First-principles data

LaYAl$_2$O$_6$ in P4/mmm, under 1.5 GPa; PET-OMat-S (machine-learned potential); V/N: 10.6 Å^3/atom
4H-ZnS, P63mc configuration 2 prior to optimization; PET-OMat-S+D3(BJ) (machine-learned potential); V/N: 19.5 Å^3/atom [observed: volume 19.81 Å³/atom (4-layer polytype, diffraction)]
V$_2$O$_2$Te in I4$_1$md; GGA-PBEsol; V/N: 15.2 Å^3/atom
beta-GeTe; MACE-MPA-0 (machine-learned potential); V/N: 27.1 Å^3/atom [observed: volume 27.27 Å³/atom (diffraction)]